Computed values

We ran BLYP on Cd2SSe in Cm and found that its cell volume per atom is 29.6 Å3/atom.
When GeTiO₃ in R3̄ is calculated with LDA, the cell volume per atom is 13.1 Å3/atom.
As measured, unstrained YNbO4 (C2/c) has a volume of 12.22 Å³/atom (diffraction). When YNbO₄ in P2₁/c (ε_biax = -1% in the (100) plane) is calculated with LDA, the cell volume per atom is 12.6 Å3/atom.
We ran PBEsol on PbSiSb2 in R3m and found that its cell volume per atom is 32.0 Å3/atom.